Simulation summary

Formula; Symmetry; Case; Functional; Remark; Result; observed
PuSb; Fm3̄m, cubic; -; PBEsol+SOC; -; net magnetization 2.33 μB/atom; saturation moment per atom 0.335 μB (magnetization along the easy [100] axis)
YBiO₃; C2/c, monoclinic; -; HSE; -; "calculated maximum bandgap in the neighbourhood of the Fermi energy 4.322 eV; calculated E_LUMO − E_HOMO 4.322 eV"; YBiO3 (defective fluorite-type cubic, Fm-3m): smallest direct gap 3.6 eV (film, spectroscopic ellipsometry and optical transmission)
SrGe₂I₆; C2/m, monoclinic; free-standing 2D crystal, 2-layer; HSE; -; calculated band-gap energy 3.03 eV; -
TiSn3S4Te4; Cm; -; HISS; -; calculated E_LUMO − E_HOMO 0.051 eV; -
KIBr₂; R3̄m, rhombohedral; -; GGA-PBEsol; -; volume 48.1 Å3/atom; -
CuTiGe; Pnma, orthorhombic; As_Ge defect, x_As = 12.5%; r²SCAN; -; "lattice constant a 6.290 Å; b 3.761 Å; lattice parameter c 7.292 Å; mean dopant-site bond length (CN = 9) 2.561 Å; per-atom volume change ΔV/V_0 0.039 %"; -
Ca₅Mg₄Y; P4/mmm, tetragonal; -; PET-OMat-S (machine-learned potential); -; lowest Γ-point phonon frequency excluding acoustic modes (imaginary reported as negative) 47.84 1/cm; -
CuGe3As4; Pmn21; -; PET-OMat-S (machine-learned potential); without LO-TO splitting; top zone-centre optical mode 246 1/cm; -